DFT results

We ran HISS on Ta5Mn4Ni in P4/mmm and found that its cell volume per atom is 14.2 Å3/atom.
We ran MACE-MPA-0 (machine-learned potential) on NiW7 in I4/mmm and found that its cell volume per atom is 15.5 Å3/atom.
We ran DFT-PBEsol on Pb2Sn2MgCdTe6 in C2 and found that its cell volume per atom is 30.2 Å3/atom.
When scheelite-type MoSrO4 in I41/a (at a pressure of 4 GPa) is calculated with MACE-MPA-0 (machine-learned potential), the cell volume per atom is 14.6 Å3/atom. Experimentally, MoSrO4 (I41/a) at ambient pressure has a volume of 14.71 Å³/atom (diffraction).
When Sc6Mg2O in Fm-3m (-1.5% equibiaxial strain in (110)) is calculated with DFT-PBEsol, the cell volume per atom is 19.8 Å3/atom.
We ran PET-OMat-S (machine-learned potential) on Al3Co2Fe3 in R3m (at a pressure of 3 GPa) and found that its cell volume per atom is 11.3 Å3/atom.
When L12 TiPt3 in Pm-3m (-1% uniaxial strain along [001]) is calculated with optB88-vdW, the cell volume per atom is 15.4 Å3/atom. Experimentally, unstrained TiPt3 (Pm-3m) has a volume of 14.80 Å³/atom (diffraction).
We ran optPBE-vdW on MnScGe in Pnma (remark: not the ground state) and found that its cell volume per atom is 16.6 Å3/atom.
We ran DFT-PBEsol on Ga2ZrHf5O2 in Amm2 and found that its cell volume per atom is 16.0 Å3/atom.
When Sn2GaAu2 in Cmc21 is calculated with r²SCAN+SOC, the cell volume per atom is 23.9 Å3/atom.
When D019 Fe3Ga in P63/mmc (+2% uniaxial strain along [0001]) is calculated with DFT (LDA), the cell volume per atom is 11.2 Å3/atom. Experiment gives unstrained Fe3Ga (Pm-3m) a volume of 12.67 Å³/atom (diffraction).
We ran DFT-PBEsol on KTaN2 in Fd-3m and found that its cell volume per atom is 21.6 Å3/atom.
We ran DFT-HSE06 on Ti3Te4 in R-3 (+2% equibiaxial strain in (0001)) and found that its cell volume per atom is 28.6 Å3/atom.
When CuMnZr2 in Immm (-1.5% equibiaxial strain in (001)) is calculated with SG4, the cell volume per atom is 16.0 Å3/atom.
When hexagonal MoSi2 (uniaxial strain ε = +3% along [0001]) is calculated with SOGGA11, the cell volume per atom is 13.8 Å3/atom. Experimentally, unstrained MoSi2 (I4/mmm) has a volume of 13.42 Å³/atom (diffraction).
When Fe5CoNi2 in I4/mmm (-2% biaxial strain in the (001) plane) is calculated with MEAM (force field), the cell volume per atom is 11.4 Å3/atom.
When Hg3MgSe3Te in P3m1 (-3% equibiaxial strain in (11-20)) is calculated with PET-MAD-S 1.6+D3(BJ) (machine-learned potential), the cell volume per atom is 29.1 Å3/atom.
We ran SevenNet-0 (machine-learned potential) on LuAsSb in P4/nmm and found that its cell volume per atom is 23.7 Å3/atom.
When SnAlPd2 in P21/c (uniaxial strain ε = -1.6% along [001]) is calculated with CHGNet 0.3.0 (machine-learned potential), the cell volume per atom is 18.0 Å3/atom.
We ran DFT-PBEsol on HfTaMn2 in P4/mmm and found that its cell volume per atom is 14.4 Å3/atom.
When L11 PtCu in R-3m is calculated with MACE-MPA-0 (machine-learned potential), the cell volume per atom is 14.0 Å3/atom.
When P2S3 in P21/m is calculated with r²SCAN+D3(BJ), the cell volume per atom is 20.0 Å3/atom.
When SrMgPd2Zn in I-4m2 is calculated with DFT-PBEsol, the cell volume per atom is 20.3 Å3/atom.
When Pd2La3CaSi2 in P1 is calculated with DFT-r2SCAN, the cell volume per atom is 25.9 Å3/atom.
When Ag2CaGeS3Se in P21 is calculated with DFT-PBEsol, the cell volume per atom is 22.9 Å3/atom.
When RuNi8 in I4/mmm is calculated with DFT-PBEsol, the cell volume per atom is 10.8 Å3/atom.
We ran BLYP on SnC2N4 in Pn-3m and found that its cell volume per atom is 28.6 Å3/atom.
When wurtzstannite HgCu2GeS4 (+1.5% equibiaxial strain in (010)) is calculated with MACE-MPA-0 (machine-learned potential), the cell volume per atom is 20.9 Å3/atom. When unstrained HgCu2GeS4 (I-42m) is measured, the volume is 19.84 Å³/atom (diffraction).
We ran DFT-PBEsol on IrLi2AgH6 in P-3m1 (+1% equibiaxial strain in (0001)) and found that its cell volume per atom is 10.5 Å3/atom.
When AlCuTi2 in P21/m is calculated with DFT-PBEsol, the cell volume per atom is 14.9 Å3/atom.
We ran MACE-MPA-0 (machine-learned potential) on Ag2La2CaSrSe6 in Pm and found that its cell volume per atom is 27.6 Å3/atom.
When Mo3Se4Te2 in P3m1 (at a pressure of 3 GPa) is calculated with CHGNet 0.3.0+D3(BJ) (machine-learned potential), the cell volume per atom is 20.5 Å3/atom.